Computed values

1. boron nitride, isolated sheet, strained +2.4% along both in-plane axes: PW91 (remark: without LO-TO splitting) top zone-centre optical mode 1217 cm-1
2. GeBi3SbTe7 [P3m1]: DFT-PBE (remark: doubtful: it includes the strain energy of another functional's geometry) E<sub>f</sub> -0.18 eV atom⁻¹
3. zinc-blende boron phosphide [F-43m, #216]: DFT-HSE06 calculated electronic band gap 2.14 eV; vs lab value: band gap 2.0 eV (zinc blende)
4. Fe<sub>2</sub>BaPAs [I4mm, #107], +1.2% strain applied along the [110] axis: DFT-r2SCAN a-axis lattice constant 3.871 Å, c-axis length 12.47 Å, volumetric mass density 6.307 g cm⁻³, average nearest-neighbour interatomic distance 2.444 Å, shortest Ba–neighbor distance in the first coordination shell 3.365 Å, d<sub>max</sub> from Ba to its first coordination shell 4.254 Å
5. dihafnium silicide [R-3m, #166], in the Ti<sub>2</sub>Si lattice: rev-vdW-DF2 calculated electronic band gap 0.00 eV
6. WMoTe4, sheet: DFT-PBEsol a-axis lattice constant 3.505 Å, lattice parameter b 6.071 Å, average nearest-neighbour interatomic distance 2.714 Å, out-of-plane distance between the outermost atoms 3.624 Å, shortest W–neighbor distance in the first coordination shell 2.717 Å, d<sub>max</sub> from W to its first coordination shell 2.719 Å
7. Sn<sub>3</sub>TiS<sub>4</sub>Se<sub>4</sub> [Cm, #8]: PET-OMAD-S (machine-learned potential) bulk modulus 37 GPa
8. ZnNi<sub>2</sub>Zr<sub>2</sub>Ge [Amm2, #38], -1% strain applied along the [010] axis: MACE-MPA-0 (machine-learned potential) ΔE vs. the undeformed cell 0.873 meV atom⁻¹, uniaxial normal stress (compression negative) -1.819 GPa
9. TaSnS8 [P422]: DFT-PBEsol DOS near E<sub>F</sub> (about ±0.2 eV) 0.206 states/eV per atom
10. gallium-II [I-43d, #220]: SCAN DOS near E<sub>F</sub> (about ±0.2 eV) 0.372 states/eV per atom
11. MgCdSiGeO6 [R3]: mBJ electron band mass 0.40 mₑ
12. NiAl [P63/mmc]: PET-OMat-S (machine-learned potential) volume 12.5 Å³/atom; vs lab value: NiAl (Pm-3m): volume 11.96 Å³/atom (diffraction)